Task: estimate the r2SCAN+U result for VTi2O4 (Imma).
Answer: bulk modulus 140 GPa

Q: What does r2SCAN+rVV10 give for Hg3Rb2Br8 (C2/m)?
A: The bulk modulus is 12 GPa.

Task: estimate the r2SCAN result for Mg4HfN4 (Cmcm).
Answer: bulk modulus 133 GPa

In the lab, MnAl2O4 (Fd-3m) shows a bulk modulus of 200 GPa (single crystal, Brillouin scattering).
Task: estimate the r2SCAN+U+rVV10 result for galaxite (manganese aluminate).
Answer: bulk modulus 202 GPa

Q: What does r2SCAN+rVV10 give for RhSe2Cl7 (P21/c)?
A: The bulk modulus is 14 GPa.

Q: What does r2SCAN give for Ag5Pd6Sb (Pmmm)?
A: The bulk modulus is 138 GPa.

Task: estimate the r2SCAN result for Sn8Zn7CaAs16 (I-4).
Answer: bulk modulus 59 GPa

Q: What does r2SCAN+rVV10 give for Ni7Mn (Fm-3m)?
A: The bulk modulus is 212 GPa.

Task: estimate the r2SCAN+rVV10 result for Bi2O2(SO4) (Pnma).
Answer: bulk modulus 113 GPa

Q: What does r2SCAN give for Hf8C3N2 (C2/m)?
A: The bulk modulus is 183 GPa.

Task: estimate the r2SCAN+rVV10 result for La3GaTe2 (Fddd).
Answer: bulk modulus 54 GPa

Task: estimate the r2SCAN result for Ga7CoSi8O28 (P1).
Answer: bulk modulus 127 GPa

Q: What does r2SCAN+U give for CdGeO3 ilmenite (R-3)?
A: The bulk modulus is 176 GPa.

Task: estimate the r2SCAN result for CoScB2 (Pnma).
Answer: bulk modulus 202 GPa

Q: What does r2SCAN give for CaSbO3 (R3)?
A: The bulk modulus is 83 GPa.

Task: estimate the r2SCAN result for Zr12MgCa7O32 (Cm).
Answer: bulk modulus 119 GPa

Q: What does r2SCAN+rVV10 give for Hg2Ti4N (Fd-3m)?
A: The bulk modulus is 153 GPa.

Q: What does r2SCAN give for Al6ZnCu6 (Immm)?
A: The bulk modulus is 120 GPa.

Task: estimate the r2SCAN result for orthorhombic potassium thiocyanate.
Answer: bulk modulus 19 GPa

Q: What does r2SCAN+rVV10 give for Nb5Sr4O15 (C2/m)?
A: The bulk modulus is 200 GPa.

In experiments on TiSb2 (I4/mcm), the bulk modulus is 91 GPa (CuAl2-type, resonant ultrasound spectroscopy).
Task: estimate the r2SCAN+rVV10 result for titanium diantimonide (TiSb2) (I4/mcm).
Answer: bulk modulus 98 GPa

Task: estimate the r2SCAN+U+rVV10 result for perovskite CrTlO3.
Answer: bulk modulus 203 GPa

Q: What does r2SCAN give for ordered Ba0.5Sr0.5La2BeO5 (P21)?
A: The bulk modulus is 127 GPa.

Q: What does r2SCAN give for LiSb3O8 (C2/c)?
A: The bulk modulus is 139 GPa.

Task: estimate the r2SCAN+rVV10 result for NdIrIn2 (Cmcm).
Answer: bulk modulus 100 GPa

Task: estimate the r2SCAN+rVV10 result for Sc5Sb3S (P63/mcm).
Answer: bulk modulus 88 GPa

Q: What does r2SCAN give for Th5CSb3 (P63/mcm)?
A: The bulk modulus is 94 GPa.

Task: estimate the r2SCAN result for In12Pt7Sr2 (P-6).
Answer: bulk modulus 95 GPa

Q: What does r2SCAN+U give for YCu3Cr4O12 (Im-3)?
A: The bulk modulus is 230 GPa.

Task: estimate the r2SCAN+rVV10 result for In2AgAsSe2 (I-4m2).
Answer: bulk modulus 55 GPa

Q: What does r2SCAN give for Co5Si3 (P63/mcm)?
A: The bulk modulus is 198 GPa.

Q: What does PBEsol give for Ti4BN2 (Cmcm)?
A: The bulk modulus is 236 GPa.